crystal, space group, case, method, remark, result, experimental value
CaF2, Fm-3m, "(311) facet, 8.2 Å slab", LDA, -, calculated smallest valence-to-conduction band gap at the same k-point 5.548 eV, bulk CaF2 (Fm-3m): smallest direct gap 12.1 eV (far-UV reflectance)
RaAg2SnS4, I222, -, HSE06, -, calculated smallest valence-to-conduction band gap at the same k-point 2.273 eV, -
In3Al2Sb5, Imm2, "(100) surface, 6.8 Å film", HSEsol, -, calculated smallest valence-to-conduction band gap at the same k-point 0.818 eV, -
corundum-type In2O3, -, -, r²SCAN, -, calculated smallest valence-to-conduction band gap at the same k-point 1.808 eV, In2O3 (Ia-3): band gap 2.7 eV
In3Al2P4As, Imm2, -, HSE12, -, calculated smallest valence-to-conduction band gap at the same k-point 2.229 eV, -
HgZn2S3, Cmc2_1, -, HSE06, -, calculated smallest valence-to-conduction band gap at the same k-point 1.834 eV, -
Ba2MgBi2, Cmc2_1, -, MS-PBEl, -, calculated smallest valence-to-conduction band gap at the same k-point 0.597 eV, -
ZrTiSnS6, R3, "sheet, 2 layers", HISS, "doubtful: the cells may differ in a second way, such as a distortion that only some of them made, so their differences needn't come from the stated change", calculated smallest valence-to-conduction band gap at the same k-point 2.141 eV, -
YTlSSe, P6_3mc, "(11-20) facet, 6.0 Å slab", HSE06, -, calculated smallest valence-to-conduction band gap at the same k-point 2.548 eV, -
CrS2, R3m, -, HSE06+D3, -, calculated smallest valence-to-conduction band gap at the same k-point 1.482 eV; hole effective mass m_h* harmonically averaged over directions 1.484 m₀, -
Rb2KRhCl6, P-3m1, "(11-20) facet, 10.5 Å slab", HSE06, -, calculated smallest valence-to-conduction band gap at the same k-point 3.243 eV, -
Ti2PdS6, P-1, "nanosheet, 2L", r2SCAN+D3(BJ), -, calculated smallest valence-to-conduction band gap at the same k-point 0.678 eV, -
InBiS, C2/m, "nanosheet, 5L", HSE06+D3, -, calculated smallest valence-to-conduction band gap at the same k-point 1.297 eV, -
MgHg2Te3, Cc, -, HSE06, -, calculated smallest valence-to-conduction band gap at the same k-point 0.997 eV; hole effective mass m_h* harmonically averaged over directions 0.190 m₀, -
Zn4SSe2Te, R3m, "(11-20) facet, 8.0 Å slab", rev-vdW-DF2, -, calculated smallest valence-to-conduction band gap at the same k-point 1.692 eV, -
Pb3CdSeTe3, Cm, "(010) surface, 8.8 Å film", HSE06, -, calculated smallest valence-to-conduction band gap at the same k-point 1.489 eV, -
AlTe, C2/m, -, HSE06@PBE, -, calculated smallest valence-to-conduction band gap at the same k-point 2.282 eV, -
CsAuSe2S, C2/c, -, HSE06, -, calculated smallest valence-to-conduction band gap at the same k-point 2.584 eV, -
Ca2PtO4, Pbam, "(100) facet, 11.4 Å slab", SCAN+rVV10, -, calculated smallest valence-to-conduction band gap at the same k-point 0.765 eV, -
AgCu2PSe4, I-42m, "(100) facet, 11.4 Å slab", N12-SX, -, calculated smallest valence-to-conduction band gap at the same k-point 1.946 eV, -
BaSrCa2Sb2O, I4mm, -, HISS, -, calculated smallest valence-to-conduction band gap at the same k-point 1.490 eV, -
Pb3SnSSe3, Cm, "(010) facet, 6.4 Å slab", r²SCAN, -, calculated smallest valence-to-conduction band gap at the same k-point 0.862 eV, -
trirutile Li2GeF6, -, "(001) facet, 8.8 Å slab", HSE06, -, calculated smallest valence-to-conduction band gap at the same k-point 8.759 eV, -
tetragonal double perovskite Ba2YTaO6, -, -, r2SCAN+D3(BJ)-ATM, -, calculated smallest valence-to-conduction band gap at the same k-point 4.121 eV, "Ba2YTaO6 (Fm-3m): band gap 4.6 eV (powder, diffuse reflectance)"